First-principles data

[r²SCAN] Mg3Rh2PtIn3 (space group P-62m): number of electrons in occupied 4d states per Rh atom = 8.6, occupied Rh 4d band centre relative to E_F = -2.18 eV, number of electrons in occupied 5d states per Pt atom = 9.4, occupied Pt 5d band centre relative to E_F = -3.48 eV, number of electrons in occupied 5s states per In atom = 1.3, occupied In 5s band centre relative to E_F = -6.13 eV
[r2SCAN+U] SrWF5 (space group C2/c): strontium electric field gradient (V_zz) = -4.53 ×10²¹ V/m², strontium electric field gradient (EFG) asymmetry parameter = 0.74, Sr NQCC (absolute value) = 33.4 MHz, highest Sr NQR frequency = 5.31 MHz, tungsten electric field gradient (V_zz) = -22.7 ×10²¹ V/m², tungsten electric field gradient (EFG) asymmetry parameter = 0.99
[r²SCAN] Zr3Pt4Si4 (space group Immm): Im ε_inter at ħω = 3 eV = 16, Im ε_inter at ħω = 5 eV = 11
[r²SCAN] Sc6Ru5Ga (space group Immm): volume = 17 Å^3/atom
[r2SCAN+rVV10 shifted to the HSE06 gap] Sr2PaS4 (space group Pbam): long-wavelength refractive index = 2.18, clamped-ion dielectric permittivity ε(∞) = 4.76, optical constant n at 589 nm = 2.30, long-wavelength Δn = 0.037, birefringence value (Δn) at λ = 589 nm = 0.038, threshold energy for direct absorption of 1 per micrometer = 2.25 eV
[r2SCAN+rVV10 shifted to the HSE06 gap] NpOCl (space group R-3m): long-wavelength refractive index = 2.13, clamped-ion dielectric permittivity ε(∞) = 4.56, optical constant n at 589 nm = 2.34, long-wavelength Δn = 0.163, birefringence value (Δn) at λ = 589 nm = 0.346, threshold energy for direct absorption of 1 per micrometer = 2.42 eV
[r²SCAN] MnCoRuGa (space group F-43m): logarithmic derivative of the magnetic moment with respect to volume = 1.08, bulk modulus under hydrostatic loading = 183 GPa
[r²SCAN] TiW3 (space group Immm): average volume of titanium atoms by Bader partitioning = 9.6 Å³, average volume of tungsten atoms by Bader partitioning = 17.9 Å³
[r²SCAN] Ba2Gd(CO3)2F3 (space group Pbcn): volume = 14 Å^3/atom; vs measured: volume = 14.06 Å³/atom (diffraction)
[r2SCAN+rVV10] C12H13NO3S (space group P21): number of electrons in occupied 2p states per N atom = 3.8, band center ε_2p − E_VBM of occupied N states = -5.24 eV, number of electrons in occupied 3p states per S atom = 4.0, band center ε_3p − E_VBM of occupied S states = -2.56 eV
[r²SCAN] Sc2InP (space group R-3m): volume = 22 Å^3/atom
[r²SCAN] Sc2SnC (space group R-3m): perceptual lightness L* = 78, color coordinate a* = 0.00, CIELAB b* = 7, colour coordinate C* (CIELAB) = 7